First-principles data

We ran RPA@PBEsol on CsTiS2 (R3m) (remark: doubtful: it includes the strain energy of another functional's geometry) and found that its enthalpy of formation is -1.51 eV atom⁻¹.
When CdHg₂Zn₂S₅ (R3m) is calculated with SevenNet-l3i5 (machine-learned potential) (remark: without LO-TO splitting), the highest phonon wavenumber at q = 0 (without LO–TO splitting) is 308 cm-1.
When Zr₆Ge₂N (P-31m) is calculated with HSE, the bulk elastic modulus is 107 GPa.
We ran r²SCAN-L on TiAg2Pt (P4/mmm) and found that its net magnetic moment μ is 0.34 μ_B/atom.
We ran r²SCAN on InSO3H (P-1) (remark: doubtful) and found that its hole effective mass (harmonic mean over directions) is 1.843 m₀.
We ran HSE on Al₇Sb₅As₂ (R3m) (at 1.5 GPa) and found that its calculated VBM–CBM gap is 1.22 eV.
When BaCu2O2 (I41/amd) (-3% biaxial strain in the (110) plane) is calculated with HSE, the average volume per atom is 16.4 Å3/atom. As measured, unstrained BaCu2O2 (I41/amd) has a volume of 16.48 Å³/atom (diffraction).
When Hf₃Zr₂VN₆ (P3m1) is calculated with PET-OMAD-S (machine-learned potential), the bulk elastic modulus is 250 GPa.